Computed values

At the DFT (PBEsol) level, ScInN2 in R-3m (biaxial ε∥ = +1%, (0001) plane) shows an E_strain of 3.173 meV atom⁻¹ and an average in-plane stress (σxx + σyy)/2 (tensile > 0) of 4.169 GPa.
According to DFT (PBE), WVO4 in Cmmm has an average DOS within approximately ±0.2 eV of the Fermi level of 0.442 states/eV per atom, a spin polarization near the Fermi level of 58.53 % and a largest on-site spin moment of 1.675 μ_B.
According to DFT (PBE), ScB2AlN4 in P-42m (remark: without LO-TO splitting) has a highest-frequency Γ mode without LO–TO splitting of 854 cm⁻¹.
According to PET-OMat-S (machine-learned potential), Ta5C2N3 in R-3m has a second-order elastic constant C44 of 144.0 GPa.
At the rev-vdW-DF2 level, InB5N4P2 in Amm2 shows a V/N of 12.6 Å^3/atom.
According to PET-OMat-S (machine-learned potential), a two-dimensional structure of BiSb3Te6 (ε_biax = +2% in plane) has an E_strain of 5.338 meV atom⁻¹ and a mean in-plane stress (σxx + σyy)/2 (negative in compression) of 1.233 N/m.
At the DFT-LDA level, zinc blende SiGe in F-43m shows a G_Hill of 57.80 GPa, a modulus of elasticity (Hill average) of 141.6 GPa, a ΔE relative to P3m1 of -8.67 meV atom⁻¹, a Poisson's ratio (Voigt–Reuss–Hill average) of 0.225 and a Vickers hardness HV from an empirical formula of 8.728 GPa.
At the DFT (PBE) level, Ba2NI in R-3m shows an average electron effective mass of 0.57 m0.
At the DFT (PBE) level, WMo3N4 in P-6m2 shows an average DOS within approximately ±0.2 eV of the Fermi level of 0.368 states/eV per atom, a G_Hill of 213.9 GPa, a modulus of elasticity (Hill average) of 533.5 GPa, a second-order elastic constant C11 of 609.1 GPa, a second-order elastic constant C12 of 215.0 GPa and a second-order elastic constant C13 of 198.0 GPa.
According to DFT (PBE), YCu4Al8 in I4/mmm (+1% biaxial strain in the (100) plane) (remark: doubtful) has an average in-plane stress (σxx + σyy)/2 (tensile > 0) of 1.997 GPa.
At the WC level, vanadium(II) selenide in Fm-3m (remark: not the ground state) shows a bulk modulus B0 of 81 GPa.
According to DFT (PBEsol), IrMoO5 in Amm2 (-1.6% biaxial strain in the (001) plane) has an E_strain of 12.90 meV atom⁻¹ and an average in-plane stress (σxx + σyy)/2 (tensile > 0) of -9.965 GPa.
According to MACE-MPA-0 (machine-learned potential), Sr2ZrOsO6 in P4/mmm has a frequency of the lowest Γ-point optical mode (negative values denote imaginary frequencies) of -55.01 cm⁻¹.
According to DFT (PBEsol), iron trigallide in P42/mnm has a V/N of 15.4 Å^3/atom. Experiment gives it a volume of 16.12 Å³/atom (diffraction).
According to DFT-LDA, LaMnPS in P4/nmm (at a pressure of 12 GPa) has a net magnetization of 0.38 μB per atom.
At the DFT (PBEsol) level, TaW2SiGe5 in Cm shows an average DOS within approximately ±0.2 eV of the Fermi level of 0.316 states/eV per atom.
At the HSEsol level, CdI2-type silicon(IV) sulfide in P-3m1 shows a calculated lowest direct band-gap energy E_dir of 2.803 eV.
According to r2SCAN meta-GGA, SrCr2Mn2O8 in C2/m has a net magnetization of 0.92 μB per atom.
At the PET-OMAD-S (machine-learned potential) level, monoclinic hafnium(IV) oxide in P21/c (uniaxial [010] strain of -2%) shows a V/N of 11.3 Å^3/atom. Experimentally, unstrained HfO2 (P21/c) has a volume of 11.53 Å³/atom (diffraction).
According to DFT (PBEsol), Eu6CdIn in P-6m2 has an a of 7.117 Å, a lattice parameter c of 5.673 Å, a volumetric mass density of 7.599 g/cm3 and an average distance from each atom to its closest neighbor of 3.430 Å.
According to r²SCAN+rVV10, cubic strontium titanium trioxide in Pm-3m (+2% uniaxial deformation along [110], cell otherwise fixed) has a frequency of the lowest Γ-point optical mode (negative values denote imaginary frequencies) of -143.5 cm⁻¹.
At the optB88-vdW level, Mg2AsI in R3m (remark: doubtful) shows a directional harmonic mean hole mass ⟨1/mh*⟩⁻¹ of 0.359 m0.
According to DFT (PBEsol), ZrOs2 in P63/mmc has a V/N of 16.5 Å^3/atom. Experimentally, it has a volume of 16.57 Å³/atom (diffraction).
At the PBE+D3(BJ) level, SnSiS4 in P-4m2 shows a bulk modulus B0 of 30 GPa.
At the PET-OMat-S (machine-learned potential) level, Li2TlIn in F-43m shows a formation energy from the elements of -0.17 eV/atom.
According to PBE+U, SrLuFe2O5 in Pmma has a V/N of 12.8 Å^3/atom.
At the SCAN level, BaYAgCuO5 in P4mm (+0.5% biaxial strain in the (001) plane) shows a spin polarization near the Fermi level of -22.13 % and a largest on-site spin moment of 0.333 μ_B.
At the WC level, BiSbSe3 in Cc ((100) biaxial strain, ε∥ = +2%, ε⊥ = 0) (remark: doubtful: the gap is so narrow that the bands may be inverted) shows an average electron effective mass of 0.50 m0.
According to MACE-MPA-0 (machine-learned potential), MoSn3S8 in R-3m ((11-20) biaxial strain, ε∥ = -3.6%, ε⊥ = 0) has an E_strain of 18.97 meV atom⁻¹ and an average in-plane stress (σxx + σyy)/2 (tensile > 0) of -4.106 GPa.
According to DFT (PBEsol), InGa2P2Bi in P3m1 has a formation energy from the elements of -0.12 eV/atom.
At the DFT (PBEsol) level, SrCd2F6 in P-3m1 shows a formation energy from the elements of -2.75 eV/atom.
At the PBE+U level, Ba6Gd2Al4O15 in C2 shows a largest on-site spin moment of 6.840 μ_B.